DFT results

PBE+D3(BJ) predicts that zinc-blende CdTe [F-43m] has a V/N of 35 Å^3/atom. Measurements on it find a volume of 34.01 Å³/atom (diffraction). PBEsol gives YCoO3 (yttrium cobaltite) [R-3c, rhombohedral] a V/N of 10 Å^3/atom. PBEsol gives Sr2NiWO6 (strontium nickel tungstate) [P4/mbm, tetragonal] a V/N of 12 Å^3/atom. Experimentally, Sr2NiWO6 (I4/m) has a volume of 12.22 Å³/atom (diffraction). rev-vdW-DF2 gives Ga2GeTe4 [R-3m, rhombohedral] a V/N of 27 Å^3/atom. PET-MAD-S 1.6+D3(BJ) (machine-learned potential) predicts that Hf3ZrS6Se2 [Pm] (+1.5% biaxial strain in the (001) plane) has a V/N of 24 Å^3/atom. PBE gives Mg3Cd3Sn2O8 (magnesium cadmium tin oxide) [Pmm2, orthorhombic] a V/N of 13 Å^3/atom. rSCAN predicts that the Ba-Pt compound BaPt5 [P6/mmm, hexagonal] has a V/N of 19 Å^3/atom. PET-OMat-S (machine-learned potential) predicts that the Zr-Nb-Fe compound ZrNbFe2 [Amm2, orthorhombic] (remark: doubtful: it relaxed to a cell whose proportions differ from the given one's by over 8%) has a V/N of 16 Å^3/atom. MEAM (force field) predicts that the Ti-V compound Ti7V [P-6m2, hexagonal] (+1% biaxial strain in the (0001) plane) has a V/N of 17 Å^3/atom. SevenNet-0+D3(BJ) (machine-learned potential) predicts that GeO7Sc2Si [C2/m, monoclinic] (C2/m order with 100% unlike pairs) has a V/N of 12 Å^3/atom. PBEsol gives Mn5FeGe2 (manganese iron germanide) [Amm2, orthorhombic] a V/N of 11 Å^3/atom. revPBE gives Cl3PSc2 [P4/mmm, tetragonal] a V/N of 24 Å^3/atom. LDA gives ordered Sc0.5Ga0.5N [Cm, monoclinic] (-0.75% biaxial strain in the (001) plane) a V/N of 12 Å^3/atom. r2SCAN predicts that TaNbO5 (tantalum niobium oxide) [P2/m, monoclinic] has a V/N of 12 Å^3/atom. optB88-vdW predicts that In2O3 (indium oxide) [R3m, rhombohedral] has a V/N of 14 Å^3/atom. Measurements on In2O3 (R-3c) find a volume of 12.61 Å³/atom (diffraction). PBEsol gives Cu2ScAlO4 [C2/m] a V/N of 11 Å^3/atom. PBE gives the Mg-Pt compound MgPt2 [Fd-3m, cubic] a V/N of 18 Å^3/atom. CHGNet 0.3.0 (machine-learned potential) gives Ti4PtNi3Si4 (titanium platinum nickel silicide) [Pm, monoclinic] (+2.4% biaxial strain in the (001) plane) a V/N of 14 Å^3/atom. PBE+D3(BJ) predicts that Ca3O7PTa [I4mm, tetragonal] has a V/N of 13 Å^3/atom. PBEsol gives Pb7S2Se5 [C2/m] a V/N of 28 Å^3/atom. LDA gives Cs2AgCoF6 [Fm-3m] a V/N of 15 Å^3/atom. PBEsol predicts that Pb3SnTi2O9 [Pmm2] has a V/N of 13 Å^3/atom. PBE+U predicts that LaBiAl2O6 (lanthanum bismuth aluminum oxide) [I-42m, tetragonal] (at 1.5 GPa) has a V/N of 11 Å^3/atom. PBE gives KAg3Se2 [C2/m] (-1.5% biaxial strain in the (010) plane) a V/N of 24 Å^3/atom. When unstrained KAg3Se2 (C2/m) is measured, the volume is 23.98 Å³/atom (diffraction).